Calculated properties

- UMn2Ge2 (space group I4/mmm), (101) surface, ending in Mn over Ge: r²SCAN work function 4.66 eV
- HfFeSi2 (space group Immm), (011) surface, ending in half a plane of Hf over Si: r²SCAN mean surface energy 2.17 J/m², mean tensile surface stress averaged over directions 2.0 N/m
- Zr6O (space group #162), (2-1-11) facet, 3 Zr termination above O: r²SCAN work function 3.66 eV
- W2CoCl10 (space group #9), (001) facet, 5 Cl termination above CoW2, from the bulk band edges: r²SCAN+U+rVV10 ionization energy 6.71 eV
- V5SiC2 (space group #140), (101) facet, V termination above C: r²SCAN work function 3.55 eV
- LaBa2GeSe5 (space group #36), (001) facet, Se termination above Ba: r²SCAN+rVV10 work function 4.44 eV
- zinc-blende CdTe (space group F-43m), As on Te's site next to As on Te's site: HSE (remark: the host may rearrange around As_Te(+1)) binding energy (positive if they attract) (Fermi level at the valence band's top) 0.77 eV
- arsenopyrite-type rhodium diantimonide, hydrogen interstitial defect (H_i): HSE transition level above valence band (+1/0) 0.12 eV, transition level below conduction band (+1/0) 0.00 eV
- BiNi2Y5 (space group #140), (110) facet, half a layer of Y termination above Y2Bi2: r²SCAN work function 3.20 eV
- Ti1.5Cr0.5AlC (space group #194), chemically disordered alloy: r²SCAN volume 13.1 Å³ per atom
- cubic perovskite calcium titanium trioxide, (100) facet, TiO2 termination above CaO and, on the other side, CaO termination above TiO2: r²SCAN mean surface energy 1.14 J/m², filled surface states above valence top 0.40 eV, empty surface states below conduction bottom 0.27 eV, mean tensile surface stress averaged over directions 1.5 N/m
- HfGe2 (space group Cmcm), dilute In solute: r²SCAN (remark: it replaces Ge) heat of solution at saturation 0.33 eV, change of volume 5.1 Å³ per solute atom
- Sr(OH)2 (strontium dihydroxide) (space group #62), thulium-on-strontium substitution (Tm_Sr): HSE (remark: further charges may be stable; 4f levels left out) transition level above valence band (+1/-1) 5.81 eV, transition level below conduction band (+1/-1) 0.11 eV
- ScRuMn (space group #194), chemically disordered alloy: r²SCAN mean sizes of spin moments in atomic spheres (Sc) 0.06 μB, mean sizes of spin moments in atomic spheres (Ru) 0.08 μB, mean sizes of spin moments in atomic spheres (Mn) 3.29 μB
- WMg3N4 (space group #31), self-trapped hole (STH): r²SCAN trapping energy 0.12 eV, level above valence band 0.60 eV, distortion energy 0.48 eV
- AgCsCl2 (space group #63), sulfur-on-chlorine substitution (S_Cl), Wyckoff position 4c at (0, 0.72, 0.25), growth conditions giving the defect its lowest formation energy: r²SCAN+rVV10 with HSE06 band edges (remark: further charges may be stable) formation energy with Fermi level at valence band top (charge 0) 0.68 eV, formation energy with Fermi level at valence band top (charge -1) 2.26 eV
- Ta3AlTe6 (space group #62): r²SCAN+rVV10 exfoliation energy 22.2 meV/Å², exfoliation energy 84 meV/atom, layer states at Fermi level 0.50 per eV per atom, layer work function 4.92 eV, layer thickness between outermost nuclei 3.77 Å
- Pt3CaP (space group #129), (001) facet, P termination above 4 Pt: r²SCAN work function 5.38 eV
- ScYTe3 (space group #11), (10-1) facet, Te termination above Te and Sc, from the bulk band edges: HSE ionization energy 5.46 eV
- Ru2Mg3Y4 (space group #10), (10-1) facet, half a layer of Mg termination above YMg: r²SCAN tensile surface stress averaged over directions 0.1 N/m
- CdI2-type nickel ditelluride, (01-11) facet, Te termination above Ni: r²SCAN+rVV10 tensile surface stress averaged over directions 0.2 N/m
- In2GeSe4 (space group C2/m), (201) surface, ending in Se over Se and In, from the bulk band edges: r²SCAN+rVV10 electron affinity 4.76 eV
- RuSe2 (space group Pa-3), (110) surface, ending in Se over Ru2Se2: r²SCAN calculated gap at face 0.19 eV
- RbSb2(PO4)(SO4)2 (space group P-1), (010) surface, ending in half a plane of O over half a plane of O and OS: r²SCAN outer atoms move out from slab middle (O) -0.14 Å
- La0.75Gd1.25O3 (space group #164), chemically disordered alloy: r²SCAN mixing energy 12.9 meV/atom, interaction parameter 0.137 eV per shared site, density 7.70 g/cm³, volume above Vegard's law 0.2 %
- MgP4 (space group P21/c), (001) surface, ending in half a plane of P over 2 P: r²SCAN work function 5.43 eV
- Sr2PO3N (space group #62), carbon-on-oxygen substitution (C_O), Wyckoff position 8d at (0.23, 0.53, 0.33): r²SCAN with HSE06 band edges transition level above valence band (-1/-2) 3.13 eV, transition level below conduction band (-1/-2) 2.12 eV
- GeAs2O4 (space group #14), interstitial arsenic (As_i), at the chemical potential limit most favorable to the defect: r²SCAN with HSE06 band edges (remark: further charges may be stable) formation energy with Fermi level in mid gap 2.01 eV
- TiPdO4 (space group #109), chlorine-on-oxygen substitution (Cl_O), Wyckoff position 8b (0, 0.31, 0.99), chemical potentials fixed by the host's decomposition products: r²SCAN with HSE06 band edges (remark: further charges may be stable) formation energy with Fermi level in mid gap 2.64 eV
- Mg2Cd3TeS4 (space group I-4m2), interstitial H, in the growth that favours it most: r²SCAN+rVV10 with HSE06 band edges formation energy with Fermi level in mid gap 1.70 eV
- monoclinic magnesium wolframate, magnesium antisite on the tungsten site (Mg_W): r²SCAN with HSE06 band edges unpaired electrons (charge -3) 1, unpaired electrons (charge -4) 0.00
- majindeite (Mo3Mg2O8): r²SCAN volume 10.9 Å³ per atom; vs expt.: volume 10.93 Å³/atom (293 K, diffraction)